Compound & Symmetry & Case & Functional & Remark & Result & experiment \\
\hline
ordered Ge0.5Sn0.5O2 & No. 65 & - & PBEsol & without LO-TO splitting & highest phonon wavenumber at q = 0 (without LO–TO splitting) 774 cm⁻¹ & - \\
CdMnSSe & No. 160 & (0001)-plane biaxial strain: -2% & PBEsol & - & ε⊥ (normal to the (0001) plane) 1.994 % & - \\
tantalum niobium tungsten sulfide (TaNbW2S8) & No. 6 & - & PBEsol & - & enthalpy of formation -0.73 eV atom⁻¹ & - \\
intermetallic RuCo3Ni & No. 160 & - & r²SCAN+rVV10 & - & calculated band-gap energy 0.00 eV & - \\
BiMg2SbYb & No. 156 & uniaxial strain ∥ [0001]: -0.75% & PBE & - & V/N 29.2 Å^3/atom & - \\
In3GaSe3S & - & sheet, +1.2% biaxial strain in its plane & LDA & doubtful & directionally averaged hole effective mass (harmonic mean) 5.411 m_0 & - \\
AsNaTe2 & No. 127 & under an applied pressure of 1.5 GPa & PBEsol & - & volume change -7.469 % & - \\
intermetallic AgCuAl & No. 156 & - & PBEsol & - & incompressibility 120 GPa & - \\
BaTe2 & I4/mcm & -1% biaxial strain in the (001) plane & PBEsol & - & ε⊥ (normal to the (001) plane) 0.909 % & - \\
CGePb2 & No. 156 & - & PBE & - & Voigt–Reuss–Hill shear modulus 19.52 GPa; E_VRH 51.56 GPa; C11 71.87 GPa; C12 37.06 GPa; C13 31.20 GPa; C33 90.01 GPa & - \\
titanium tantalum carbide (TiTaC2) & No. 74 & - & PBEsol & - & V/N 10.5 Å^3/atom & - \\
magnesium iron fluoride (MgFeF4) & No. 65 & uniaxial strain ∥ [001]: -2.25% & PBE+U & - & V/N 11.9 Å^3/atom & - \\
hexagonal Ni2Si & - & under an applied pressure of 6 GPa & PBEsol & - & density of states within about 0.2 eV of the Fermi energy 0.552 states/eV per atom & - \\
CdPSbZn2 & No. 99 & - & PBE & - & V/N 23.6 Å^3/atom & - \\
sodium silver oxide (NaAgO) & No. 160 & - & PBE & - & enthalpy of formation -0.53 eV atom⁻¹ & - \\
ordered Ge0.4Si0.6 & No. 12 & (001)-plane biaxial strain: +2.4% & PET-OMAD-S (machine-learned potential) & - & ΔE vs. the undeformed cell 9.880 meV/atom; mean in-plane stress (negative in compression) 3.055 GPa & - \\
lithium titanium tungsten oxide (Li2TiWO6) & No. 83 & - & PBEsol & - & V/N 10.5 Å^3/atom & - \\
zincblende NNb & No. 216 & - & PBE & doubtful: it includes the strain energy of another functional's geometry & enthalpy of formation -0.74 eV atom⁻¹ & NNb (hexagonal): formation enthalpy -55.9 kcal/mol (298 K) \\
intermetallic PtNi & No. 166 & - & LDA & - & enthalpy of formation -0.03 eV atom⁻¹ & PtNi (P4/mmm): formation enthalpy -0.096 eV/atom (298 K, calorimetry) \\
Al2B3N3P2 & No. 8 & under an applied pressure of 10 GPa & LAK & - & directionally averaged hole effective mass (harmonic mean) 0.444 m_0 & - \\
bismuth telluride (BiTe) & No. 225 & - & PBE & - & V/N 34.4 Å^3/atom & volume 33.85 Å³/atom (diffraction) \\
intermetallic MnNiAl2 & No. 123 & - & PBE & - & enthalpy of formation -0.48 eV atom⁻¹ & - \\
intermetallic Ag6InSn & No. 25 & - & PBEsol & - & density of states within about 0.2 eV of the Fermi energy 0.311 states/eV per atom & - \\
cubic NiO6Sr2W & - & (111)-plane biaxial strain: -0.8% & MACE-MPA-0 (machine-learned potential) & - & ΔE vs. the undeformed cell 1.483 meV/atom; mean in-plane stress (negative in compression) -2.356 GPa & - \\
GeSe & - & two-dimensional structure, biaxial strain ε∥ = +0.8% & HSE06@PBE & - & electron affinity χ 3.21 eV & - \\
ordered In0.5Ga1.5O3 & No. 155 & - & HSE06@PBE & - & calculated band-gap energy 3.77 eV & In0.5Ga1.5O3 (alloy, monoclinic beta-Ga2O3 type (dominant), C2/m): band gap 4.55 eV (film) \\
GeSiVZr & No. 25 & - & PBEsol & - & V/N 16.0 Å^3/atom & - \\
hexagonal Gd2O3 & - & - & PBE & - & lattice constant a 3.744 Å; c-axis length 5.961 Å; ρ 8.321 g/cc; ⟨dNN⟩ 2.326 Å; shortest Gd nearest-neighbour distance 2.252 Å; d_max from Gd to its first coordination shell 2.621 Å & Gd2O3 (Ia-3): density 7.407 g/cm³ (291 K, pycnometry) \\
ordered Sc0.75Al0.25N & No. 166 & - & PBE & - & C33 452.6 GPa; C44 136.2 GPa; isotropic Poisson ratio (VRH) 0.216; speed of sound (longitudinal, polycrystalline) 9.761 km/s; S-wave velocity of the polycrystalline material 5.872 km/s; Debye temperature ΘD from the average sound velocity 876.6 K & - \\
intermetallic ScTi6Nb & No. 187 & +1.5% shear, axes [1-100] and [0001] & MACE-MPA-0 (machine-learned potential) & - & ΔE vs. the undeformed cell 0.395 meV/atom; shearing stress 0.472 GPa & - \\
PtPdS4 & - & sheet & PBEsol & - & VBM depth below vacuum 6.29 eV & - \\
GeSb & Fm-3m & - & RPBE+SOC & - & average electron speed at the Fermi level 13.65 10⁵ m/s & - \\